Calculated properties

Pt16BiSb (space group C2/m) by r2SCAN => volume 16.1 A^3/atom
KZrSe2F (space group P21/m, No. 11) by HSE06 => volume 25.9 A^3/atom
Pt-In compound PtIn2 (space group I4/mcm, No. 140) by PBEsol => volume 20.1 A^3/atom [experiment: PtIn2 (Fm-3m): volume 21.48 Å³/atom (diffraction)]
Ta-Co-Al compound TaCo5Al4 (space group P4/mmm, No. 123) by r2SCAN => volume 11.7 A^3/atom
Cd2HgSSe2 (space group Cmc21) by PET-MAD-S 1.6 (machine-learned potential) => volume 27.9 A^3/atom
TaFeB (tantalum iron boride) (space group P-62m, No. 189) by PBEsol => volume 10.7 A^3/atom
CsLiSnCl6 (cesium lithium tin chloride) (space group P312, No. 149) by HSE06 => volume 32.7 A^3/atom
Pt-Au-Ag compound Pt2AuAg3 (space group P-3m1, No. 164) by r2SCAN+D3(BJ) => volume 16.1 A^3/atom